TiReS2Se2 in Pm, +1% biaxial strain in the (001) plane
functional: PBE+D3(BJ)
volume per atom: 19 A^3/atom

HfZr₂O₆ in No. 164, at 8 GPa
functional: GLLB-SC
remark: doubtful
effective mass of electrons: 1.12 mₑ

NiAl in No. 166, +0.8% biaxial strain in the (0001) plane
functional: PET-OMat-S (machine-learned potential)
volume per atom: 13 A^3/atom
measured: unstrained NiAl (Pm-3m): volume = 11.96 Å³/atom (diffraction)

TaO2H in P4/mmm, on the lattice of TaO2F
functional: GW (G0W0@PBE)
calculated bandgap: 2.7 eV

IrCoAl₂ in No. 139
functional: MS2
density of states N(E) averaged over approximately E_F ± 0.2 eV: 0.333 states/eV per atom

LaTaO₄ in No. 4
functional: DFT (PBEsol)
mean La-site bond distance (CN = 7): 2.485 angstrom

ScYO₃ in No. 161, -2.25% uniaxial strain along [0001]
functional: r2SCAN meta-GGA
volume per atom: 13 A^3/atom

ZrLiSiAs in No. 129
functional: DFT (PBEsol)
crystallographic density D_x: 5.113 g/cm3
mean distance to the closest neighbouring atom: 2.609 angstrom
unit-cell edge length a: 3.627 angstrom
lattice parameter c: 9.930 angstrom
mean Li-site bond distance (CN = 8): 2.559 angstrom

HLuO₂ in No. 205, on the lattice of HInO2
functional: PET-OMat-S+D3(BJ) (machine-learned potential)
bulk elastic modulus: 184 GPa

K2RuCl3Br3 in R3m, +3% biaxial strain in the (0001) plane, other dimensions held
functional: DFT (PBE)
density of states N(E) averaged over approximately E_F ± 0.2 eV: 0.684 states/eV per atom
spin polarisation of the electronic states near the Fermi level: -100 %
maximum local spin moment: 1.433 Bohr magnetons
elastic strain energy: 3.435 meV/atom
mean biaxial stress (tension positive): 0.630 GPa

Li₂FeCoP₂ in No. 115, -0.5% biaxial strain in the (001) plane
functional: DFT (PBEsol)
remark: doubtful: the average over energy may be far from the value at the Fermi level itself, and can even change the other way
density of states N(E) averaged over approximately E_F ± 0.2 eV: 0.236 states/eV per atom

W₂MoGeSi₅ in No. 8
functional: r2SCAN meta-GGA
density of states N(E) averaged over approximately E_F ± 0.2 eV: 0.075 states/eV per atom